DFT results

formula & symmetry & case & functional & remark & highest zone-center phonon frequency [cm⁻¹] & measured \\
\hline
epsilon-CoSi & - & - & PBEsol & without LO-TO splitting & 441 & highest zone-centre phonon = 423.4 cm⁻¹ (B20 cubic, single crystal, 40 K, inelastic neutron scattering) \\
LiRh2Al & Fm-3m & - & HSE06 & without LO-TO splitting & 465 & - \\
InAl$_2$P$_2$As & I$\bar{4}$m2 & - & PBEsol & without LO-TO splitting & 419 & - \\
NbCoAg & P63/mmc & - & PBEsol & without LO-TO splitting & 241 & - \\
Sc$_2$OSeF$_2$ & R$\bar{3}$m & - & HSE06 & without LO-TO splitting & 635 & - \\
In5Al3P8 & Cm & - & HSE06 & without LO-TO splitting & 438 & - \\
CsCaP & P4/nmm & +1% biaxial strain parallel to (001), zero out-of-plane strain & r2SCAN & without LO-TO splitting & 237 & - \\
O₆RuScSr₂ & Fm3̄m & fixed Ba₂ScRuO₆ cell & r2SCAN & without LO-TO splitting & 763 & - \\
MgY$_2$Ag & Fm$\bar{3}$m & - & HSE06 & without LO-TO splitting & 226 & - \\
Pb$_3$CdSeTe$_3$ & Amm2 & - & r2SCAN & without LO-TO splitting & 139 & - \\
Ba$_3$Ti$_2$Se$_6$ & I4/mmm & same cell size and shape as Ba$_3$Ti$_2$S$_6$ & MACE-MPA-0 (machine-learned potential) & without LO-TO splitting & 288 & - \\
ordered Ga$_{0.5}$Al$_{0.5}$Sb & R3m & - & PET-OMAD-S (machine-learned potential) & without LO-TO splitting & 323 & - \\
HfW$_2$O$_8$ & P$\bar{3}$m1 & ε$_{biax}$ = +1.6% in the (0001) plane & rVV10 & doubtful: it relaxed to a cell whose proportions differ from the given one's by over 8%; without LO-TO splitting & 998 & - \\
ZnPbF$_6$ & R$\bar{3}$ & under uniaxial strain of +3% in the [1$\bar{1}$00] direction, other dimensions fixed & MACE-MPA-0 (machine-learned potential) & without LO-TO splitting & 497 & - \\
Ru & Pm$\bar{3}$n & - & r2SCAN & without LO-TO splitting & 324 & - \\
Al2Ga3BP6 & Pmm2 & - & r2SCAN & without LO-TO splitting & 633 & - \\
In3GaTe6 & R3 & - & PBEsol & without LO-TO splitting & 156 & - \\
Sr$_2$GeSiN$_4$ & I$\bar{4}$ & - & MACE-MPA-0+D3(BJ) (machine-learned potential) & without LO-TO splitting & 848 & - \\
Hg2SiS4 & I-42m & - & HSE06 & without LO-TO splitting & 528 & - \\
MgY$_2$O$_4$ & Fd$\bar{3}$m & - & r2SCAN & without LO-TO splitting & 554 & - \\
MgB$_2$O$_4$ & Cccm & - & PBEsol & without LO-TO splitting & 1250 & - \\
Ba$_4$H$_4$IBr$_3$ & I4mm & - & r2SCAN & without LO-TO splitting & 857 & - \\
NiSnO$_3$ & R$\bar{3}$ & under uniaxial strain of -2.25% in the [11$\bar{2}$0] direction, other dimensions fixed & rigid-ion Morse (force field) & without LO-TO splitting & 779 & - \\
ordered AuBr$_{0.5}$I$_{0.5}$ & P$\bar{4}$2$_1$m & uniaxial strain ε = -1% along [110] & HSE06+D3(BJ) & without LO-TO splitting & 239 & - \\
Zr$_2$MoAu & P4/mmm & +2.25% shear, axes [100] and [001] & r2SCAN & without LO-TO splitting & 229 & - \\
CsTlO2 & R-3m & -1.5% biaxial strain in the (0001) plane & r2SCAN & without LO-TO splitting & 424 & - \\
Si5GeSn4 & I-4m2 & at 2 GPa & GFN1-xTB (tight binding) & without LO-TO splitting & 381 & - \\
Pb$_2$Sn$_2$HgSe$_5$ & Cm & - & r2SCAN & without LO-TO splitting & 217 & - \\
Pb4Zn2S3Se3 & P3m1 & - & MACE-MPA-0 (machine-learned potential) & without LO-TO splitting & 270 & - \\
ordered Mg$_{0.2}$Zn$_{0.8}$S & I$\bar{4}$ & same cell size and shape as MgZn$_4$Se$_5$ & PBEsol & without LO-TO splitting & 278 & - \\
Mg$_4$HfGeO$_8$ & F$\bar{4}$3m & - & r2SCAN & without LO-TO splitting & 826 & - \\
Hg3ZnSeTe3 & Cm & - & MACE-MPA-0 (machine-learned potential) & without LO-TO splitting & 164 & - \\